crystal & space group & case & method & remark & result & experiment \\
\hline
BeMnS2 & I-42d & - & r²SCAN & - & computed direct band gap 2.889 eV & - \\
tetragonal CaTiO3 & I4/mcm & - & HSE06 & - & computed direct band gap 3.855 eV; direction-averaged hole mass mh (harmonic mean) 1.728 m0 & CaTiO3 (orthorhombic perovskite, Pnma): smallest direct gap = 3.5 eV (Gamma-Gamma, approximate) \\
Si2H2Cl4 & P21/c & - & BLYP+D3(BJ) & - & computed direct band gap 4.449 eV & - \\
alpha-V2O5 & Pmmn & - & HSE06 & doubtful: it relaxed to a cell whose proportions differ from the given one's by over 8% & computed direct band gap 4.024 eV & smallest direct gap = 2.3 eV (powder, diffuse reflectance) \\
ZnGaAlS4 (zinc gallium aluminum sulfide) & I-4 & - & HSE06@PBE & - & computed direct band gap 4.004 eV & - \\
C2P4O4Se3 & C2/c & - & r²SCANh & - & computed direct band gap 1.400 eV & - \\
stannite Cu2HgSiTe4 & I-42m & at 1 GPa & GW (G0W0@r²SCAN) & - & computed direct band gap 0.706 eV & - \\
PbBe2ZnSe4 (lead beryllium zinc selenide) & Pm & - & HSE06 & - & computed direct band gap 1.865 eV & - \\
GaBP2 & P3m1 & +1.6% biaxial strain in the (11-20) plane, other dimensions held & evGW0@r²SCAN & - & computed direct band gap 1.387 eV & - \\
HgZn4S2Te3 & Cm & -2.25% biaxial strain in the (001) plane & r²SCAN+D3(BJ) & - & computed direct band gap 0.991 eV & - \\
YScAl2N4 (yttrium scandium aluminum nitride) & R3m & - & r²SCAN & - & computed direct band gap 1.560 eV & - \\
AuVF6 & R-3 & on the lattice of AgVF6 & TM & - & computed direct band gap 0.715 eV & - \\
ZnInAsSe & R3m & +4.5% biaxial strain in the (0001) plane & HSEsol & - & computed direct band gap 0.706 eV; median photon energy hν for optical transitions 4.172 eV & - \\
TlCu2InCl6 (thallium copper indium chloride) & R-3 & -2.25% uniaxial strain along [11-20], other dimensions held & PBEsol & - & computed direct band gap 1.242 eV & - \\
C20H10N4O2 & P-1 & at 2 GPa & M08-SO & - & computed direct band gap 4.065 eV & - \\
SnSe2 (tin selenide) & P-3m1 & on the lattice of SnS2 & PBEsol+D3(BJ) & - & computed direct band gap 1.150 eV & unstrained SnSe2 (CdI2 type, P-3m1): smallest direct gap = 1.62 eV (single crystal, 300 K, forbidden direct transitions, optical absorption edge) \\